Within PET-OMAD-S (machine-learned potential), Ge11Si in P3m1 is found to have an incompressibility of 66 GPa.
Within PBE, chernovite (YAsO₄) is found to have an incompressibility of 123 GPa. As measured, it has a bulk modulus of 142 GPa (zircon, powder, 300 K, high-pressure XRD).
Within PBE+D3, Cs₃RbH₄ in Pm3̄m is found to have an incompressibility of 9 GPa.
Within SevenNet-l3i5 (machine-learned potential), Ga₅Sb₄Bi in R3m is found to have an incompressibility of 24 GPa.
Within PBE, CdZnSnGeO₆ in R3 is found to have an incompressibility of 85 GPa.
Within SevenNet-0+D3(BJ) (machine-learned potential), In₂SeS in P3̄m1 is found to have an incompressibility of 36 GPa.
Within PBEsol, Mg₂InGa₃O₈ in R3̄m is found to have an incompressibility of 164 GPa.
Cd₂Zn₂SnGeO₈ in Pmm2 was studied in MACE-MPA-0+D3(BJ) (machine-learned potential), where its incompressibility equals 140 GPa.